Simulation summary

crystal; symmetry; measured; theory; result
NaLi3Zn2Cl8; P1, triclinic; -; r²SCAN+rVV10; computed direct gap E_g^dir 5.39 eV
TiMoB2O8; I-4m2, tetragonal; -; DFT-HSE06; computed direct gap E_g^dir 2.91 eV
full-Heusler Sr2AuBi; -; -; DFT-HSE06; computed direct gap E_g^dir 0.67 eV
TaSbO4; C2/c, monoclinic; "TaSbO4 (stibiotantalite, Pna21): density 7.53 g/cm³; TaSbO4 (Pna21): band gap 3.7 eV (powder, diffuse reflectance)"; DFT-HSE06; "computed direct gap E_g^dir 3.80 eV; ρ 7.66 g/cc; decomposition energy ΔE_d (compound minus competing phases) 124 meV/atom"